{"formula": "Pb₂SnTiO₆", "sg": "P4/mmm, tetragonal", "xc": "PBEsol", "hole effective mass m_h* harmonically averaged over directions [m₀]": 0.469, "median photon energy hν for optical transitions [eV]": 5.438}
{"formula": "L10 CoPt", "sg": "P4/mmm", "case": "-2.25% biaxial strain in the (001) plane", "xc": "WC", "average DOS within approximately ±0.2 eV of the Fermi level [states/eV per atom]": 0.987, "Fermi-surface average of v_F [10⁵ m/s]": 4.175, "spin polarization near the Fermi level [%]": -58.78, "max. atomic spin moment m_s [μB]": 1.786, "experiment": "CoPt (P4/mmm): ordered moment = 1.7 μB (for Co, on a powder)"}
{"formula": "W₃ZrS₇Te", "sg": "P3m1, trigonal", "xc": "HSE06+D3(BJ)", "remark": "doubtful: the average over energy may be far from the value at the Fermi level itself, and can even change the other way", "average DOS within approximately ±0.4 eV of the Fermi level [states/eV per atom]": 0.105}
{"formula": "LaSeCl", "sg": "Pmmn, orthorhombic", "xc": "rev-vdW-DF2", "atomic volume [Å^3/atom]": 29.2}
{"formula": "ordered GeSe₀.₅Te₀.₅", "case": "2D sheet", "xc": "HSE06", "conduction-band effective mass [m₀]": 0.10}
{"formula": "C₅H₈N₄O₄", "sg": "Cc, monoclinic", "xc": "r2SCAN+D4", "hole effective mass m_h* harmonically averaged over directions [m₀]": 3.416}
{"formula": "Ag₄Zn₂TiGeSe₈", "sg": "C2, monoclinic", "xc": "LC-ωPBE", "calculated minimum direct energy gap [eV]": 6.601}
{"formula": "ScBi₃Ti₂O₉", "sg": "C2/m, monoclinic", "xc": "PBEsol", "mean distance between the titanium site and the 6 closest atoms [Å]": 2.000}
{"formula": "Ti2CrIr2NiGa2", "sg": "P-4m2", "xc": "LDA", "elastic stiffness c13 [GPa]": 208.7, "elastic stiffness c33 [GPa]": 279.6, "elastic stiffness c44 [GPa]": 123.3, "max. atomic spin moment m_s [μB]": 1.098, "magnetocrystalline anisotropy energy (positive for an easy axis) [meV atom⁻¹]": -0.061, "magnetocrystalline anisotropy constant K (K > 0 for an easy axis) [MJ/m³]": -0.748}
{"formula": "LaCoGe", "sg": "P4/nmm, tetragonal", "case": "collinear AFM, moments changing sign from one (110) plane to the next", "xc": "vdW-DF-cx", "remark": "doubtful: it includes the strain energy of another functional's geometry", "energy difference ΔE relative to the calculation started from ferromagnetic (FM) order [meV per Co atom]": 9.46}
{"formula": "Cd3HgSe4", "sg": "Pm", "case": "-2.4% biaxial strain in the (100) plane", "xc": "LDA", "atomic volume [Å^3/atom]": 27.0}
{"formula": "SrCaMg₂Ag₄", "sg": "Pmm2, orthorhombic", "case": "+2.4% (010) biaxial strain", "xc": "PET-MAD-S 1.6 (machine-learned potential)", "atomic volume [Å^3/atom]": 25.3}
{"formula": "Sr₃MgZr₄O₁₂", "sg": "P4̄2m, tetragonal", "xc": "PBEsol", "enthalpy of formation [eV per atom]": -3.27}
{"formula": "InGa4AlSb6", "sg": "Pmm2", "xc": "HSE06", "enthalpy of formation [eV per atom]": -0.24}
{"formula": "USeAs", "sg": "P4/nmm, tetragonal", "xc": "PBEsol", "total magnetic moment per atom [μ_B/atom]": 0.75, "experiment": "saturation moment per atom = 0.43 μB (4.2 K, spontaneous moment from easy-axis magnetisation)"}
{"formula": "CsRbCdFeH6", "sg": "P3m1", "case": "on the lattice of CsRbMgFeH6", "xc": "LDA", "remark": "doubtful", "hole effective mass m_h* harmonically averaged over directions [m₀]": 6.334}